Computed values

InAl3P3Sb (Cm)
functional: r2SCAN meta-GGA
volume: 24 Å³/atom

Ti8Nb (I4/mmm)
functional: DFT (PBEsol)
volume: 17 Å³/atom

Y4NbN5 (I4)
functional: PET-OMat-S (machine-learned potential)
volume: 14 Å³/atom

Ag5Cu3 (Pmm2)
functional: MACE-MPA-0 (machine-learned potential)
volume: 16 Å³/atom

Zr2Ge (P-62m)
functional: PET-OMAD-S (machine-learned potential)
volume: 20 Å³/atom

ZrTiNb2N4 (P3m1)
functional: PET-OMat-S (machine-learned potential)
volume: 11 Å³/atom

In2Ga6As6BiP (Pm)
functional: PET-OMat-S (machine-learned potential)
volume: 26 Å³/atom

PbGaF5 (C2/c)
functional: SevenNet-0 (machine-learned potential)
volume: 17 Å³/atom

MoSnSe4 (Pmmn)
functional: rev-vdW-DF2
volume: 24 Å³/atom

InAl5Sb5As (Pm)
functional: r2SCAN meta-GGA
volume: 29 Å³/atom

Sn4SO2Se3Te2 (Pm)
functional: r2SCAN+rVV10
volume: 26 Å³/atom

BaAg2SnTe3Se (P1)
functional: DFT (PBEsol)
volume: 31 Å³/atom

Zr2N2S (P-3m1)
functional: HISS
volume: 14 Å³/atom
observed: volume 14.43 Å³/atom (diffraction)

ZnCd5Se3S3 (Pm)
functional: DFT (PBEsol)
volume: 25 Å³/atom

theta-Al2O3 (C2/m)
functional: r2SCAN meta-GGA
volume: 9 Å³/atom
observed: volume 9.37 Å³/atom (diffraction)

ZnIn2Se2S2 (Cmm2)
functional: DFT (PBEsol)
volume: 25 Å³/atom

Tl2VF6 (Fm-3m)
functional: PET-OMat-S (machine-learned potential)
volume: 19 Å³/atom

Mg2Pd4In3 (P-3m1)
functional: r2SCAN meta-GGA
volume: 17 Å³/atom

SrCaCu2P2 (P-3m1)
functional: DFT (PBEsol)
remark: doubtful: it relaxed to a cell whose proportions differ from the given one's by over 8%
volume: 19 Å³/atom

Na2TeF6 (P312)
functional: DFT (PBEsol)
remark: doubtful
volume: 15 Å³/atom

InNbO4 (P2/c)
functional: SevenNet-0 (machine-learned potential)
volume: 13 Å³/atom
observed: volume 11.96 Å³/atom (diffraction)

Ga3Al2P5 (Imm2)
functional: r2SCAN meta-GGA
volume: 20 Å³/atom

MgHg4S4Se (Imm2)
functional: MACE-MPA-0 (machine-learned potential)
volume: 27 Å³/atom

Zr2Pt2SnSi (R3m)
functional: MACE-MPA-0 (machine-learned potential)
volume: 21 Å³/atom

Zr8N3O2 (C2/m)
functional: MACE-MPA-0 (machine-learned potential)
volume: 15 Å³/atom

FeAu2Ag6 (P-1)
functional: DFT (PBEsol)
volume: 16 Å³/atom

Ru3Pt2NiAl2 (P4/mmm)
functional: PET-OMat-S (machine-learned potential)
volume: 14 Å³/atom

BaSrLaFeO6 (F-43m)
functional: HSE06 hybrid DFT
remark: not the ground state
volume: 14 Å³/atom

chalcopyrite GaAlAs2 (I-42d)
functional: HSE06 hybrid DFT
volume: 23 Å³/atom

AgCd2TlS4 (I-42m)
functional: r2SCAN meta-GGA
volume: 25 Å³/atom

SnGe3Se4S4 (P1)
functional: r2SCAN+D3(BJ)
volume: 27 Å³/atom

V3Ag2 (I4/mmm)
functional: DFT (PBEsol)
volume: 15 Å³/atom